gallium sesquisulfide (Ga2S3) (R-3c, No. 167) by DFT-PBE → second-order elastic constant C33 143.4 GPa, second-order elastic constant C44 16.89 GPa
stannite AZTS, biaxial ε_∥ = +0.75%, (110) plane by DFT-PBEsol → strain-induced change in total energy 0.740 meV per atom, mean in-plane stress (negative in compression) 0.772 GPa
yttrium orthoniobate (YNbO4) (P2/c, No. 13) by HSE06@PBE → calculated energy gap 5.37 eV; vs observed: YNbO4 (C2/c): optical gap = 4.3 eV (luminescence excitation spectrum)
ordered Hf0.5Zr0.5O2, 2D sheet, +1% in-plane uniaxial strain perpendicular to the shortest lattice vector by DFT-PBEsol → strain-induced change in total energy 1.354 meV per atom, in-plane uniaxial stress (+ tensile, − compressive) 1.583 N/m
HfSi5C4Ge2 (Pmm2) by GFN1-xTB (tight binding) (remark: without LO-TO splitting) → top zone-centre optical mode 741 1/cm
Ti2CaBaO6 (P4/mmm, No. 123), same cell size and shape as BaSrTi2O6 by DFT (LDA) → calculated smallest direct gap 2.001 eV
Ba3ZrTi2O9 (Amm2), +2% biaxial strain in the (100) plane by DFT-PBE → longest Ba bond length in the first coordination shell 3.304 angstrom, relative change in the (100) interplanar spacing -1.313 %
Mg2GeHfO6 (Cc, No. 9) by DFT (r2SCAN) → electron band mass 0.43 m_e
Ti6HfN7 (C2/m, No. 12), -1.6% uniaxial strain parallel to [001] by DFT (r2SCAN) → mean atomic volume 9.8 Å³ per atom
RuAl2 (I4/mmm) by PET-OMat-S (machine-learned potential) (remark: without LO-TO splitting) → top zone-centre optical mode 433 1/cm
HfSnZr2O6Se2 (Fmm2) by DFT-PBE → orientationally averaged effective hole mass (harmonic average) 0.727 m_e
MoTaSe4 (P-6m2, No. 187) by PBE+D3(BJ) → mean density of states in a window of roughly ±0.2 eV centred on E_F 0.439 states/eV per atom
alpha-VSr2O4 (I4/mmm, No. 139), biaxial ε_∥ = +1.5%, (110) plane by DFT (r2SCAN) → mean density of states in a window of roughly ±0.2 eV centred on E_F 0.273 states/eV per atom, spin polarization near the Fermi level 98.24 %, largest on-site spin moment 1.005 Bohr magnetons, strain-induced change in total energy 4.768 meV per atom, mean in-plane stress (negative in compression) 3.981 GPa
Mn3Co2SbO8 (R-3m, No. 166) by PBE+U → mean atomic volume 12.1 Å³ per atom
FeCu (P-6m2, No. 187), biaxial ε_∥ = -1%, (10-10) plane by DFT-PBEsol → cell parameter along the c axis 4.188 angstrom, density 8.911 g/cm3, average distance from each atom to its closest neighbor 2.448 angstrom, shortest Cu–neighbor distance in the first coordination shell 2.448 angstrom, longest Cu bond length in the first coordination shell 2.539 angstrom, relative change in the (10-10) interplanar spacing 1.310 %
hexagonal barium dichloride by LAK → electron band mass 0.58 m_e
SnCuO2 (P4mm, No. 99) by DFT (LDA) → mean density of states in a window of roughly ±0.2 eV centred on E_F 0.443 states/eV per atom, Fermi velocity averaged over the Fermi surface 3.291 10⁵ m/s
VNb5N3 (Cm, No. 8) by PET-MAD-S 1.6 (machine-learned potential) → mean atomic volume 13.0 Å³ per atom
c-boron nitride, 4.5 GPa by r²SCAN+D3(BJ) → average high-frequency dielectric constant 4.436, zero-frequency electronic refractive index (directional average) 2.106, birefringence Δn (n_e − n_o) 0.000; vs observed: BN (cubic (zincblende), F-43m) at ambient pressure: refractive index = 2.117 (at 589 nm, 300 K); BN (cubic, F-43m) at ambient pressure: electronic permittivity = 4.5 (300 K); BN (hexagonal layered (hBN), P63/mmc) at ambient pressure: size of the birefringence = 0.9 (single crystal, at 250 nm, optically negative, imaging spectroscopic ellipsometry)
15R-SiC (R3m), +1% biaxial strain in the (0001) plane, other dimensions held by GFN1-xTB (tight binding) → orientationally averaged effective hole mass (harmonic average) 0.875 m_e, strain-induced change in total energy 3.609 meV per atom, mean in-plane stress (negative in compression) 5.011 GPa; vs observed: unstrained SiC (6H, P63mc): hole mass = 1 m_e
Sn3Ge3Si6N16 (P1, No. 1) by DFT (r2SCAN) (remark: doubtful) → orientationally averaged effective hole mass (harmonic average) 1.746 m_e
MnGd3B5Si2 (Cmcm, No. 63) by PBE+U → lattice parameter a 3.692 angstrom, b 16.91 angstrom, cell parameter along the c axis 9.688 angstrom
α-stannous oxide (P4/nmm, No. 129) by DFT (LDA) → mean density of states in a window of roughly ±0.2 eV centred on E_F 0.051 states/eV per atom
TaMo3S8 (Imm2), -1.5% biaxial strain in the (010) plane by r²SCAN+D3(BJ) → mean atomic volume 17.7 Å³ per atom